Calculated properties

CBrN [Pmmn], (010) in-plane biaxial strain of +0.8% by PBEsol+D3(BJ) -> calculated band gap 5.50 eV
HfTaNbWSi2 [Cm] by r²SCAN -> unit-cell edge length a 8.744 Å, b 5.075 Å, c lattice constant 6.175 Å, volumetric mass density 11.84 g cm⁻³, average nearest-neighbor distance 2.603 Å
LaIrPb2 [Cmcm] by PBEsol -> density of states N(E) averaged over approximately EF ± 0.2 eV 0.558 states/eV per atom
InMn4NiSe8 [F-43m] by PET-OMat-S (machine-learned potential) -> bulk modulus 58 GPa
Sc2ZnCoGa4 [Amm2] by PBEsol -> formation energy per atom -0.53 eV per atom
Fe2Pt2Ni3 [Cmmm], under uniaxial strain of -0.5% in the [100] direction by PBEsol -> volume 12.2 Å³ per atom
BaSn2Te3 [P-3m1], -1.2% uniaxial strain along [0001] by HSE06 -> volume 35.8 Å³ per atom
neptunium(III) chloride (NpCl3) [P6_3/m] by SevenNet-l3i5 (machine-learned potential) -> volume 25.7 Å³ per atom; vs experiment: volume 25.36 Å³/atom (diffraction)
BaSrLa2N2O2 [R3m], ordered, space group R3m, 10% unlike pairs by SevenNet-l3i5 (machine-learned potential) -> volume 19.6 Å³ per atom
Sc3GeN [Pm-3m] by HSE06 (remark: without LO-TO splitting) -> top zone-centre optical mode 549 cm^-1
CsFe2P2 [I4/mmm] by r²SCAN -> bulk modulus 60 GPa
Ba2SbTaO6 [C2/m] by vdW-DF3-opt1 (remark: doubtful) -> electron band mass 0.49 m_0
Nb4Co3Ni3Cu2 [Pm], (001) in-plane biaxial strain of +0.8% by r²SCAN -> calculated band gap 0.00 eV
Fe5Co4Si3 [Imm2] by HSE06 -> magnetic moment per atom 1.67 μB per atom
BaSiO3 [R-3m], -1.5% biaxial strain in the (0001) plane by HSE06 -> relative change in the (0001) interplanar spacing 0.319 %
KAgC2N2 [R-3m], under uniaxial strain of -2% in the [1-100] direction by PBEsol -> volume 23.2 Å³ per atom; vs experiment: unstrained KAgC2N2 (P-31c): volume 23.02 Å³/atom (diffraction)
MgNi2Ga [P4_2/mmc] by r²SCAN -> density of states N(E) averaged over approximately EF ± 0.4 eV 0.519 states/eV per atom
C8H6P2O2Te4 [P-1], at 1.5 GPa by r2SCAN+D3(BJ) -> volume 14.3 Å³ per atom
TaRu2P2 [P-3m1] by HSE06 -> density of states N(E) averaged over approximately EF ± 0.2 eV 0.443 states/eV per atom
tin niobate (SnNb2O6) [C2/c], (001) in-plane biaxial strain of +4.5% by r²SCAN -> longest center-to-vertex distance in the Nb coordination polyhedron 2.257 Å, relative change in the (001) interplanar spacing -3.010 %
neptunium (Np) [P4/nmm] by SevenNet-l3i5 (machine-learned potential) -> volume 18.4 Å³ per atom; vs experiment: Np (Pnma): volume 19.22 Å³/atom (diffraction)
FeTiAs [P-62m] by LDA -> volume 13.5 Å³ per atom
Ba5Mg [Cmmm] by HISS -> lowest zone-center optical phonon frequency (negative if imaginary) 22.96 cm^-1
rocksalt chromium monocarbide by PBEsol -> density of states N(E) averaged over approximately EF ± 0.2 eV 1.083 states/eV per atom, mean carrier speed at the Fermi energy 2.699 10⁵ m/s, spin polarisation in the vicinity of the Fermi level 42.30 %, largest local magnetic moment (spin contribution) 0.773 Bohr magnetons, arithmetic mean of the Voigt and Reuss shear moduli 139.9 GPa, E_Hill 357.2 GPa